Simulation summary

MACE-MPA-0 (machine-learned potential) predicts that Hf₃ZrN₄ in P4/mmm, tetragonal (remark: without LO-TO splitting) has a highest Γ-point phonon frequency of 464 1/cm. HSE06 gives K₃CuO₂ in Ibam, orthorhombic (remark: without LO-TO splitting) a highest Γ-point phonon frequency of 525 1/cm. rVV10 predicts that copper(I) dicyanamide in Cmcm, orthorhombic (under biaxial strain of +1% in the (010) plane) (remark: doubtful: it relaxed to a cell whose proportions differ from the given one's by over 8%; without LO-TO splitting) has a highest Γ-point phonon frequency of 2361 1/cm. In experiments on unstrained CuC2N3 (Cmcm), the highest zone-centre phonon is 2294 cm⁻¹ (powder, Raman and infrared spectroscopy). PET-MAD-S 1.6 (machine-learned potential) gives Ta₂Al₃Si in Fmmm, orthorhombic (remark: without LO-TO splitting) a highest Γ-point phonon frequency of 397 1/cm. PET-OMat-S+D3(BJ) (machine-learned potential) gives Be₂SSe in P4̄m2, tetragonal (at 1.5 GPa) (remark: without LO-TO splitting) a highest Γ-point phonon frequency of 651 1/cm. MEAM (force field) gives B19 TiPt (uniaxial ε_[001] = +4.5%, ε_⊥ = 0) (remark: without LO-TO splitting) a highest Γ-point phonon frequency of 291 1/cm. r2SCAN predicts that In₂Ga₂NSb₃ in P3m1, trigonal ([112̄0]–[0001] shear strain: +1.2%) (remark: without LO-TO splitting) has a highest Γ-point phonon frequency of 508 1/cm. r2SCAN predicts that Bi₂ScAlO₆ in R3, rhombohedral (+1.5% biaxial strain parallel to (0001), zero out-of-plane strain) (remark: without LO-TO splitting) has a highest Γ-point phonon frequency of 695 1/cm. vdW-DF2 predicts that L12 Pd₃Sn in Pm3̄m, cubic (+3.6% biaxial strain parallel to (001), zero out-of-plane strain) (remark: without LO-TO splitting) has a highest Γ-point phonon frequency of 131 1/cm. PET-OMAD-S (machine-learned potential) gives TiNbAl₂ in P4/mmm, tetragonal (remark: without LO-TO splitting) a highest Γ-point phonon frequency of 311 1/cm. r2SCAN gives Ag₄AuSn in C2, monoclinic (uniaxial strain ∥ [001]: -2.4%) (remark: without LO-TO splitting) a highest Γ-point phonon frequency of 159 1/cm. r2SCAN gives tin(IV) oxide in C2/m, monoclinic (remark: without LO-TO splitting) a highest Γ-point phonon frequency of 762 1/cm. In experiments on SnO2 (rutile, P42/mnm), the highest zone-centre phonon is 782 cm⁻¹ (single crystal, B2g). r2SCAN+D3(BJ) gives Se₂S in C2, monoclinic (remark: doubtful: it relaxed to a cell whose proportions differ from the given one's by over 8%; without LO-TO splitting) a highest Γ-point phonon frequency of 335 1/cm. r2SCAN+rVV10 gives Sn6TeSe3 in Amm2 (remark: without LO-TO splitting) a highest Γ-point phonon frequency of 163 1/cm. HSE06 predicts that PbGeTe₄ in I422, tetragonal (under biaxial strain of +0.5% in the (001) plane) (remark: without LO-TO splitting) has a highest Γ-point phonon frequency of 184 1/cm. r2SCAN predicts that InAl₃PAs₃ in Pmm2, orthorhombic (uniaxial strain ∥ [010]: -1%) (remark: without LO-TO splitting) has a highest Γ-point phonon frequency of 424 1/cm. PBEsol predicts that Ti₂VNi in P4/mmm, tetragonal (remark: without LO-TO splitting) has a highest Γ-point phonon frequency of 288 1/cm. PET-OMAD-S+D3(BJ) (machine-learned potential) predicts that YPdAs in F4̄3m, cubic (remark: without LO-TO splitting) has a highest Γ-point phonon frequency of 201 1/cm. PBEsol gives Y₂ZrO₃ in I4/mmm, tetragonal (remark: without LO-TO splitting) a highest Γ-point phonon frequency of 471 1/cm. r2SCAN gives MgCd₂Zn₂Se₅ in Imm2, orthorhombic (remark: without LO-TO splitting) a highest Γ-point phonon frequency of 321 1/cm. PBEsol+D3(BJ)+SOC gives NiAs-type baria in P6₃/mmc, hexagonal (uniaxial ε_[11̄00] = +2.4%, ε_⊥ = 0) (remark: without LO-TO splitting) a highest Γ-point phonon frequency of 431 1/cm. In experiments on unstrained BaO (Fm-3m), the highest zone-centre phonon is 146 cm⁻¹ (infrared TO mode). r2SCAN predicts that HfSH₂ in R3m, rhombohedral (remark: without LO-TO splitting) has a highest Γ-point phonon frequency of 1469 1/cm. HISS predicts that CN in Pnnm, orthorhombic (remark: without LO-TO splitting) has a highest Γ-point phonon frequency of 1464 1/cm. In experiments on CN (Pbca), the highest zone-centre phonon is 2340 cm⁻¹ (20 K, Raman spectroscopy). PBEsol gives AgBiO₂ in R3̄m, rhombohedral (remark: without LO-TO splitting) a highest Γ-point phonon frequency of 550 1/cm. PBEsol predicts that CaCu₂Zn₂B in P4/mmm, tetragonal (remark: doubtful: two programs disagree under PBEsol; without LO-TO splitting) has a highest Γ-point phonon frequency of 580 1/cm. GFN1-xTB (tight binding) predicts that Sn2GeSi in C2 (+2.4% uniaxial strain along [100]) (remark: without LO-TO splitting) has a highest Γ-point phonon frequency of 444 1/cm. r2SCAN+rVV10 predicts that Ba₂SnI₆ in C2/m, monoclinic (at the lattice parameters of Sr₂SnI₆) (remark: without LO-TO splitting) has a highest Γ-point phonon frequency of 130 1/cm. LDA predicts that PbCdSn₂Se₄ in P2/m, monoclinic (+1.6% biaxial strain parallel to (001), zero out-of-plane strain) (remark: without LO-TO splitting) has a highest Γ-point phonon frequency of 148 1/cm. N12 gives niobium(II) oxide in Pm3̄m, cubic (remark: without LO-TO splitting) a highest Γ-point phonon frequency of 551 1/cm. HSE06 predicts that NaAgPtBr6 in P312 (remark: without LO-TO splitting) has a highest Γ-point phonon frequency of 230 1/cm. HSE06 predicts that RbKNaP in P6₃mc, hexagonal (remark: without LO-TO splitting) has a highest Γ-point phonon frequency of 181 1/cm. r2SCAN gives GaSnIO₆ in P312, trigonal (remark: without LO-TO splitting) a highest Γ-point phonon frequency of 654 1/cm.